GGA-PBE predicts that β-sodium gallate has a magnetic moment per atom of 0.00 μB per atom.
HSE predicts that Zn3MnTe4 (P-43m) has a band gap narrowing due to parallel spin alignment (HSE06) of 0.31 eV and a HSE06 electronic gap with all magnetic moments aligned parallel of 2.05 eV.
GGA-PBE gives Na4VO4F (P2_1) a ρ_calc of 2.40 g/cm3, an energy relative to competing phases of 12 meV per atom and an atomisation energy per atom of 4.61 eV/atom.
GGA-PBE gives HfSi2C3 (R3m) an E_form of -0.09 eV/atom.
G0W0 with the Bethe-Salpeter equation (from r2SCAN) predicts that calcium metaborate(I) (remark: estimated for the indirect exciton, with the direct one at 7.64 eV) has a theoretical E_g^opt (G0W0+BSE) of 7.47 eV.
BEEF-vdW against the same mixture gives Ti4Ga3 (P6/mmm) (compare: mixture) an E(compound) − E(competing-phase mixture) in BEEF-vdW of 27 meV per atom.
HSE predicts that BiO2 (P42/mnm) has a ρ_calc of 8.80 g/cm3.
r2SCAN+U gives CaLa2NiO6 (Cmc21) a maximum atomic magnetic moment μ_max of 1.88 μ_B, a magnetization of 0.31 T, a magnitude of the spin polarization at the Fermi level of 100 % and an energetic preference for ferromagnetism over the lowest-lying alternative ordering of 8 meV per magnetic atom.
r2SCAN+rVV10 predicts that ordered Na0.25Li0.75MnF5 (I4_1/a) has a magnetic moment per atom of 0.00 μB per atom.
r²SCAN predicts that CsCu3Se2 (P-3m1) has an E_form of -0.52 eV/atom.
GGA-PBE gives KZnSb (P4/nmm) a mean atomic volume of 29.8 Å³ per atom. Measurements on KZnSb (P63/mmc) find a volume of 31.24 Å³/atom (diffraction).
r2SCAN+U gives Tl7Mn2F11 (C2/m) a magnetic moment per atom of 0.00 μB per atom.